Mg8Si3GeO16 (space group Pm) by BLYP+D3(BJ) (remark: doubtful: it includes the strain energy of another functional's geometry) -> E_mix (ref. Mg2SiO4 and Mg2GeO4, both Pnma) 3.418 meV per atom
zinc tungstate (ZnWO4) (space group P2/c), germanium at the zinc position (GeZn), 1-in-4 replacement by hybrid DFT (HSE06) (remark: doubtful) -> computed width of the largest electronic gap close to E_F 2.138 eV
ScBi2InO6 (space group R3) by DFT (PBEsol) -> heat of formation -1.9 eV/atom
Pb2TeO5 (space group C2/m) by AK13 -> m_e* 0.83 mₑ
SrSnS2F (space group P4/nmm), (100) surface, 3.9 Å film by DFT (PBEsol) -> workfunction 4.9 eV
Pt2PdNi4 (space group R3m), (11-20) surface, 5.3 Å film by DFT (PBEsol) -> D(E) averaged from about 0.2 eV below to about 0.2 eV above E_F 1.889 states/eV per atom, electron spin polarization in an energy window around E_F -66.28 %, largest atomic spin magnetic moment 0.951 μ_B
Sc4In3N7 (space group Imm2), Sn substituting for In (site 3 of 3), 1 in 6 by r²SCAN+rVV10 -> ΔE_sub 1.0 eV
Sm2S3 (space group Pnma), (001) surface, 7.5 Å film by DFT (PBEsol) -> net magnetic moment μ 2.0 μ_B/atom
IrCo (space group I41/amd), (001) surface plane, t_film = 7.4 Å by PBEsol+DMFT -> largest local d moment surviving at long times in the paramagnet 0.948 μ_B, max. instantaneous d moment 1.699 μ_B, quasiparticle mass enhancement factor m*/m_b 1.800
Zr2InN (space group Cmcm), (001) surface plane, t_film = 4.6 Å by hybrid DFT (HSE06) -> D(E) averaged from about 0.2 eV below to about 0.2 eV above E_F 0.354 states/eV per atom
Pt4AuCu (space group P4/mmm), (110) surface plane, t_film = 3.9 Å by AM05 -> workfunction 5.5 eV
silver tetraiodomercurate (Ag2HgI4) (space group I-42m), (101) surface plane, t_film = 11.3 Å by GAM -> computed minimum direct energy gap 1.823 eV [observed: Ag2HgI4 (I-4): band gap = 2.45 eV (nanostructure, diffuse reflectance)]